BiTaBr8 (P2/m); PET-OMat-S+D3(BJ) (machine-learned potential) (remark: without LO-TO splitting); ω$_{max}$(Γ): 249 cm⁻¹
beta′-ZnAg (No. 221); DFT-PBE (remark: without LO-TO splitting); ω$_{max}$(Γ): 145 cm⁻¹
cubic indium phosphide (No. 216); PBE+D3(BJ) (remark: without LO-TO splitting); ω$_{max}$(Γ): 297 cm⁻¹; vs experiment: highest zone-centre phonon = 305 cm⁻¹ (zinc blende, single crystal, 300 K, Raman scattering)
Pb$_{2}$TiSnO$_{6}$ (No. 99); DFT-PBEsol (remark: without LO-TO splitting); ω$_{max}$(Γ): 730 cm⁻¹
TlScTi$_{2}$S$_{6}$ (No. 25); DFT-PBE (remark: without LO-TO splitting); ω$_{max}$(Γ): 423 cm⁻¹
HgZnS2 (P63mc); Stillinger-Weber (force field) (remark: without LO-TO splitting); ω$_{max}$(Γ): 449 cm⁻¹
NbS2, sheet, +3% biaxial strain in its plane; DFT-PBEsol (remark: without LO-TO splitting); ω$_{max}$(Γ): 373 cm⁻¹
laurite (ruthenium disulfide), at 3 GPa; DFT-PBEsol (remark: without LO-TO splitting); ω$_{max}$(Γ): 449 cm⁻¹
Ba$_{2}$ZrSnO$_{6}$ (No. 123), at 6 GPa; DFT-PBE (remark: without LO-TO splitting); ω$_{max}$(Γ): 757 cm⁻¹
Al$_{2}$PSb (No. 160), +1% biaxial strain in the (0001) plane; AM05 (remark: without LO-TO splitting); ω$_{max}$(Γ): 410 cm⁻¹
CdHgTe$_{2}$ (No. 115); DFT-PBEsol (remark: without LO-TO splitting); ω$_{max}$(Γ): 147 cm⁻¹
2H-silicon carbide; PBE+D3 (remark: without LO-TO splitting); ω$_{max}$(Γ): 827 cm⁻¹; vs experiment: SiC (3C (zinc blende), F-43m): highest zone-centre phonon = 797.5 cm⁻¹ (292 K, FTIR reflectance)
ZnAl$_{2}$SnO$_{6}$ (No. 164), +2% biaxial strain in the (0001) plane, other dimensions held; SevenNet-l3i5+D3(BJ) (machine-learned potential) (remark: without LO-TO splitting); ω$_{max}$(Γ): 857 cm⁻¹
Pt2InBi (Pmn21); PET-OMAD-S (machine-learned potential) (remark: doubtful: it relaxed to a cell whose proportions differ from the given one's by over 8%; without LO-TO splitting); ω$_{max}$(Γ): 168 cm⁻¹
CdZn$_{2}$O$_{3}$ (No. 119), -0.75% biaxial strain in the (001) plane; PET-MAD-S 1.6+D3(BJ) (machine-learned potential) (remark: without LO-TO splitting); ω$_{max}$(Γ): 537 cm⁻¹
MgZnO$_{2}$ (No. 156), at 16 GPa; DFT-PBEsol (remark: without LO-TO splitting); ω$_{max}$(Γ): 592 cm⁻¹
VS$_{2}$ (vanadium disulfide), 2D slab, +0.75% uniaxial strain in its plane, at right angles to a shortest lattice vector; DFT-r2SCAN (remark: without LO-TO splitting); ω$_{max}$(Γ): 440 cm⁻¹
CrSO$_{6}$ (No. 99); PET-OMAD-S (machine-learned potential) (remark: without LO-TO splitting); ω$_{max}$(Γ): 1230 cm⁻¹
MoSiC$_{2}$ (No. 186), +1% biaxial strain in the (0001) plane; MACE-MPA-0 (machine-learned potential) (remark: without LO-TO splitting); ω$_{max}$(Γ): 642 cm⁻¹
TaAs (tantalum arsenide) (No. 109), +0.5% biaxial strain in the (001) plane; DFT-PBE (remark: without LO-TO splitting); ω$_{max}$(Γ): 250 cm⁻¹; vs experiment: unstrained TaAs (non-centrosymmetric body-centred tetragonal, I41md): highest zone-centre phonon = 260.9 cm⁻¹ (single crystal, 300 K, polarized Raman scattering)
Ag$_{4}$CuNiSb$_{2}$ (No. 25); MACE-MPA-0 (machine-learned potential) (remark: without LO-TO splitting); ω$_{max}$(Γ): 156 cm⁻¹
W$_{2}$CoNi (No. 47); PET-OMat-S (machine-learned potential) (remark: without LO-TO splitting); ω$_{max}$(Γ): 238 cm⁻¹
BaTaO3 (Pm-3m), +3% biaxial strain in the (111) plane; DFT-PBE (remark: without LO-TO splitting); ω$_{max}$(Γ): 503 cm⁻¹
MgCdZnO$_{3}$ (No. 156); DFT-r2SCAN (remark: without LO-TO splitting); ω$_{max}$(Γ): 633 cm⁻¹